| compound | space group | system | method | remark | bulk elastic modulus [GPa] | experiment |
|---|---|---|---|---|---|---|
| HfN (hafnium nitride) | P63mc | - | GGA-PBEsol | - | 201 | HfN (rock salt, Fm-3m): bulk modulus 306 GPa |
| beta-silicon nitride | - | initialized in the P63 phase | GFN1-xTB (tight binding) | - | 199 | bulk modulus 270 GPa (equation of state) |
| Ag2Y | Fd-3m | - | GGA-PBE | - | 77 | - |
| B2 AlCo | - | - | r²SCAN | - | 200 | bulk modulus 162 GPa |
| GaBPSb | R3m | - | GGA-PBE | - | 82 | - |
| CeLiBi | F-43m | - | PET-OMat-S (machine-learned potential) | - | 47 | - |
| ZrSiN2 | P4/mmm | - | GGA-PBE | - | 190 | - |
| Zr3W3Al2C4 | P-3m1 | - | PET-OMat-S (machine-learned potential) | - | 180 | - |
| InGa3Sb4 | P-43m | - | PET-OMAD-S (machine-learned potential) | - | 48 | - |
| PdPtGeSi | Pm | - | PET-OMat-S (machine-learned potential) | - | 144 | - |
| HgMnTe2 | Cm | - | MACE-MPA-0 (machine-learned potential) | - | 43 | - |
| FeCoNi | Amm2 | - | EAM (force field) | - | 154 | FeCoNi (alloy, Fm-3m): bulk modulus 177 GPa (from single-crystal sound velocities) |
| InGa3N3As | P3m1 | - | GFN1-xTB (tight binding) | - | 78 | - |
| simple cubic Ge | Pm-3m | - | PET-MAD-S 1.6 (machine-learned potential) | - | 71 | Ge (diamond, Fd-3m): bulk modulus 77.2 GPa (298 K) |
| B2NP | P3m1 | - | GGA-PBE | - | 214 | - |
| Li2MnCl4 | Cmmm | - | PET-OMat-S (machine-learned potential) | - | 24 | - |
| Hf2N2O | I4/mmm | - | SevenNet-0 (machine-learned potential) | - | 133 | - |
| HgZnS2 | R3m | - | Stillinger-Weber (force field) | - | 87 | - |
| Mg3HgO4 | P2/m | - | SevenNet-0 (machine-learned potential) | - | 146 | - |
| Mo (molybdenum) | Im-3m | - | PW91 | - | 260 | bulk modulus 273 GPa (bcc) |
| CuZn7O8 | Amm2 | - | MACE-MPA-0 (machine-learned potential) | - | 125 | - |
| AuCuV2Se4 | P-6m2 | - | PET-OMat-S (machine-learned potential) | - | 67 | - |
| Cs2CuAlCl6 | P-3m1 | - | GGA-PBEsol | - | 16 | - |
| MgZn4CdS6 | C2 | - | MACE-MPA-0 (machine-learned potential) | - | 65 | - |
| K8SeS3 | Pm-3m | - | GGA-PBE | - | 18 | - |
| V2MnCoAs2 | R3m | - | GGA-PBE | - | 181 | - |
| Na2MnZnAs2 | P-4m2 | - | SevenNet-0 (machine-learned potential) | - | 26 | - |
| zinc-blende SiGe | - | - | Tersoff (force field) | - | 86 | - |
| Y2InN3 | P-3m1 | - | PET-OMat-S (machine-learned potential) | - | 152 | - |
| TaNbC2 | Imm2 | - | SevenNet-0 (machine-learned potential) | - | 260 | - |
| ScLuTa2O8 | P2 | - | MACE-MPA-0 (machine-learned potential) | - | 159 | - |
| HfVN2 | P4/mmm | - | GGA-PBE | not the ground state | 242 | - |